According to r²SCAN, RhBO3 [P6322] has a κ_lat along the a axis at 300 K from the phonon Boltzmann equation in r2SCAN of 44.65 W/mK, a phonon thermal conductivity along b at 300 K from r²SCAN Boltzmann transport calculations of 44.65 W/mK, a lattice thermal conductivity along the c axis at 300 K (BTE, r2SCAN) of 46.59 W/mK, a phonon MFP at 50% of cumulative κ_L at 300 K from the Boltzmann transport equation with r2SCAN of 127.4 nm, a Tr(κ_L)/3 of the isotopically pure material at 300 K (BTE, r2SCAN functional) of 45.58 W/mK and a fractional four-phonon contribution to the inverse lifetime of heat-carrying phonons at 300 K from Boltzmann transport theory at the r2SCAN level of 2.0 %.
At the r²SCAN level, gamma-Y2Si2O7 shows a κ_lat along the a axis at 300 K from the phonon Boltzmann equation in r2SCAN of 5.55 W/mK, a phonon thermal conductivity along b at 300 K from r²SCAN Boltzmann transport calculations of 5.71 W/mK, a lattice thermal conductivity along the c axis at 300 K (BTE, r2SCAN) of 6.16 W/mK, a phonon MFP at 50% of cumulative κ_L at 300 K from the Boltzmann transport equation with r2SCAN of 33.4 nm, a Tr(κ_L)/3 of the isotopically pure material at 300 K (BTE, r2SCAN functional) of 5.86 W/mK and a fractional four-phonon contribution to the inverse lifetime of heat-carrying phonons at 300 K from Boltzmann transport theory at the r2SCAN level of 13.1 %. Experimentally, Y2Si2O7 (C2/m) has a thermal conductivity of 6.5 W/(m K) (polycrystal, 295 K, TDTR on single grains) and a thermal conductivity of 5.4 W/(m K) (295 K).
According to r²SCAN, Ca4HoO10B3 [Cm] has a κ_lat along the a axis at 300 K from the phonon Boltzmann equation in r2SCAN of 1.44 W/mK, a phonon thermal conductivity along b at 300 K from r²SCAN Boltzmann transport calculations of 1.51 W/mK, a lattice thermal conductivity along the c axis at 300 K (BTE, r2SCAN) of 2.01 W/mK, a phonon MFP at 50% of cumulative κ_L at 300 K from the Boltzmann transport equation with r2SCAN of 4.5 nm, a Tr(κ_L)/3 of the isotopically pure material at 300 K (BTE, r2SCAN functional) of 1.71 W/mK and a fractional four-phonon contribution to the inverse lifetime of heat-carrying phonons at 300 K from Boltzmann transport theory at the r2SCAN level of 27.0 %.
According to r2SCAN+rVV10, MoSeS [P-3m1] has a κ_lat along the a axis at 300 K from the phonon Boltzmann equation in r2SCAN of 65.37 W/mK, a phonon thermal conductivity along b at 300 K from r²SCAN Boltzmann transport calculations of 65.37 W/mK, a lattice thermal conductivity along the c axis at 300 K (BTE, r2SCAN) of 1.69 W/mK, a phonon MFP at 50% of cumulative κ_L at 300 K from the Boltzmann transport equation with r2SCAN of 131.7 nm, a Tr(κ_L)/3 of the isotopically pure material at 300 K (BTE, r2SCAN functional) of 49.69 W/mK and a fractional four-phonon contribution to the inverse lifetime of heat-carrying phonons at 300 K from Boltzmann transport theory at the r2SCAN level of 2.0 %.